Simulation summary

ScInN2 (space group Cmmm) by PBEsol (remark: doubtful) => static dielectric constant ε_0 45.3
trigonal BiI3 (space group P-31m, No. 162) by PBE+D3(BJ) => static dielectric constant ε_0 14.0; vs measured: BiI3 (R-3): static permittivity = 8.6 (along c)
t-HfO2, +2% [001] uniaxial strain, lateral dimensions fixed by PBEsol => static dielectric constant ε_0 97.8; vs measured: unstrained HfO2 (phase not stated): static permittivity = 24
hexagonal ZrSiC2 (space group P6_3mc, No. 186) by PBEsol (remark: doubtful) => static dielectric constant ε_0 26.3